Simulation summary

Within PBEsol, on the structure from r2SCAN+rVV10, Tl3PbF5 (space group P4/nmm) is found to have an ε_∞ (PBEsol) of 4.26.
Within r2SCAN+rVV10, Fe2O3(OH) (space group P-1) is found to have a heat of formation of -1.43 eV per atom.
Au2InSn2 (space group P63mc) was studied in DFT-r2SCAN, where its heat of formation equals -0.17 eV per atom.
Ba2AuGe3 (space group Fmmm) was studied in DFT-r2SCAN, where its volume equals 27.9 A^3/atom.
Within DFT-HSE06, SbAsO4 (space group P21/m) is found to have a calculated smallest direct gap of 4.92 eV and a calculated band gap with SOC of 4.64 eV.
Within DFT-r2SCAN, LiLa(CN2)2 (space group P21/m) is found to have an incompressibility of 82 GPa.
Within DFT-r2SCAN, TiMn6Ge6 (space group P6/mmm) is found to have a heat of formation of -0.22 eV per atom.
Within DFT-r2SCAN, TiTa4As3P2 (space group P63/mmc) (no spin) is found to have a heat of formation of -0.85 eV per atom.
SrSi6N8 (space group Imm2) was studied in DFT-PBE, where its volume equals 12.0 A^3/atom. Measurements on SrSi6N8 (Imm2) find a volume of 11.64 Å³/atom (diffraction).
Lu2PtHgSn2 (space group R3m) was studied in DFT-HSE06, where its heat of formation equals -0.88 eV per atom.
Sr2PdCu3 (space group P6/mmm) was studied in DFT-r2SCAN, where its heat of formation equals -0.20 eV per atom.
Hg3Tc2O8 (space group P-1) was studied in r2SCAN+rVV10, where its net magnetic moment μ equals 0.00 μ_B/atom.
Within r2SCAN+rVV10, Cu2IO6 (space group P42/mnm) is found to have a ρ_calc of 6.22 g cm⁻³, a ΔE vs. competing phases of 0 meV atom⁻¹, a cohesive energy of 3.49 eV per atom and a density of states at the Fermi level of 0.24 per eV per atom.
Re(PO4)F (space group P-1) was studied in r2SCAN+rVV10, where its net magnetic moment μ equals 0.00 μ_B/atom.
Within DFT-r2SCAN, PbCdOCl2 (space group P21/m) is found to have a calculated bandgap energy of 3.31 eV.
MnSbF8 (space group C2) (bands: r2scan) was studied in DFT-r2SCAN, where its W (frontier d-orbital bandwidth) equals 2.03 eV, its dominant hopping parameter t for the frontier d bands equals 0.124 eV and its on-site energy spread within the frontier d manifold equals 1.72 eV.
Zr5Sb3 (space group P63/mcm) was studied in DFT-r2SCAN, where its heat of formation equals -0.77 eV per atom.
Na2Zn(PO4)(OH) (space group P21/c) was studied in r2SCAN+rVV10, where its heat of formation equals -2.11 eV per atom.
Within LAK, BaMg2P2 (space group P-3m1) is found to have a volume of 25.4 A^3/atom.
Fe2ZnAl5 (space group Pnnm) was studied in DFT-r2SCAN, where its ρ_calc equals 4.18 g cm⁻³, its ΔE vs. competing phases equals 64 meV atom⁻¹, its cohesive energy equals 3.73 eV per atom and its density of states at the Fermi level equals 0.12 per eV per atom.
NO2 (space group P21/m) was studied in r2SCAN+D4, where its heat of formation equals -0.12 eV per atom.
MnRhIrSi (space group F-43m) was studied in DFT-r2SCAN, where its heat of formation equals -0.66 eV per atom.
Within DFT-r2SCAN, FeRhF8 (space group C2/m) is found to have a calculated bandgap energy of 0.62 eV.
K2CdSiS4 (space group C2) was studied in r2SCAN+rVV10, at 0 K, by one route, where its spontaneous polarization equals 3.5 μC cm⁻².
Pr5Th3S6 (space group R-3m) (no spin) was studied in r2SCAN+rVV10, where its incompressibility equals 88 GPa.
CsSbI6 (space group C2/c) was studied in r2SCAN+rVV10, where its volume equals 42.7 A^3/atom.
Within r2SCAN+D3, AuTeI (space group P21/c) is found to have a volume of 33.0 A^3/atom. As measured, it has a volume of 32.36 Å³/atom (diffraction).
BaCaHg2O4 (space group R-3m) was studied in HSEsol, where its net magnetic moment μ equals 0.00 μ_B/atom.
TiH2 (space group P63/mmc) was studied in DFT-r2SCAN, where its volume equals 7.2 A^3/atom. In the lab, TiH2 (Fm-3m) shows a volume of 7.42 Å³/atom (diffraction).
TiRu3Os2Al4 (space group P4/mmm) was studied in DFT-r2SCAN, where its heat of formation equals -0.69 eV per atom.
Li2Tl (space group P6/mmm) was studied in DFT-r2SCAN, where its net magnetic moment μ equals 0.00 μ_B/atom.
Cd4GeS6 (space group Cc) was studied in r2SCANh, where its calculated smallest direct gap equals 2.48 eV, its ρ_calc equals 4.54 g cm⁻³ and its ΔE vs. competing phases equals 1 meV atom⁻¹. In experiments on Cd4GeS6 (Cc), the band gap is 2.49 eV (single crystal, direct, photocurrent quantum yield spectra) and the density is 4.7 g/cm³ (monoclinic).